Calculated properties

LaCoZn2 (Cmcm) by GGA-PBE → G 26 GPa, Young's modulus 70 GPa
O2-lithium cobalt oxide (P63mc) by r²SCAN+rVV10 → G 89 GPa, Young's modulus 226 GPa [observed: LiCoO2 (R-3m): shear modulus 80 GPa (pulse-echo ultrasound), Young's modulus 198 GPa (pulse-echo ultrasound)]
Pt7In (Fm-3m) by r²SCAN → G 56 GPa, Young's modulus 156 GPa
BaCdS2 (Pnma) by r²SCAN → G 21 GPa, Young's modulus 52 GPa